C14H8O2N2Br2 (P-1): calculated and measured properties

### Volume
| source | value | notes |
|---|---|---|
| r2SCAN+rVV10 | 10.75 Å³/atom | calculated |
| experiment | 11.17 Å³/atom | 153 K, diffraction |